Computed values

[r2SCAN+rVV10] K4MgF6 (R-3c): density = 2.78 g/cm³, energy above competing phases = 28 meV/atom, cohesive energy = 4.22 eV/atom
[r2SCAN+rVV10] Ba2YCu3O7 (Pmmm): energy of formation = -2.12 eV/atom; vs measured: formation enthalpy -2660 kJ/mol, or -2.12 eV/atom (solution calorimetry)
[RPBE] CaNi2Hg (Pmma), (100)-oriented surface (remark: relaxed again to a volume 8% larger than its try's): adsorption energy of CO by RPBE = -1.89 eV
[r2SCAN+rVV10] B2 ScIr, (100)-oriented surface: surface energy = 2.62 J/m2
[r2SCAN+rVV10] MgMo3S4 (P-1), neutral Mo vacancy (V_Mo), Mo-rich chemical potentials: defect formation energy = 2.37 eV
[r²SCAN] Ti2VSi2 (P4/mbm): bulk modulus = 154 GPa
[r2SCAN+rVV10] scheelite-type PbWO4: shear modulus = 28 GPa, Young's modulus = 75 GPa
[r²SCAN] Fe7Ni5 (Cmmm): energy of formation = -0.04 eV/atom
[r2SCAN+U] Ni8Sn7Ge(BO3)16 (R-3): volume = 9.4 Å³/atom
[r2SCAN+rVV10] AgCdSb (F-43m): shear modulus = 13 GPa, Young's modulus = 36 GPa
[r²SCAN] Ca2AsO3N (Pnma): density = 3.80 g/cm³, energy above competing phases = 128 meV/atom, cohesive energy = 4.98 eV/atom
[r²SCAN] RuSi26C27 (F-43m): density = 3.41 g/cm³, energy above competing phases = 76 meV/atom, cohesive energy = 6.40 eV/atom
[r²SCAN] Zr3SiO8 (I-42m): volume = 10.7 Å³/atom
[r²SCAN] Ba2Mg2(PO4)2(SeO3) (P21/c): net moment = 0.00 μB/atom
[r2SCAN+rVV10] B1 LaTe: density = 6.56 g/cm³, energy above competing phases = -109 meV/atom, cohesive energy = 5.21 eV/atom, states at Fermi level = 0.69 per eV per atom; vs measured: density 6.68 g/cm³ (cubic, theoretical density)
[RPBE] Cu2HgSnTe2Se2 (C2), (100)-oriented surface (remark: relaxed again to a volume 10% larger than its try's): adsorption energy of H by RPBE = 0.75 eV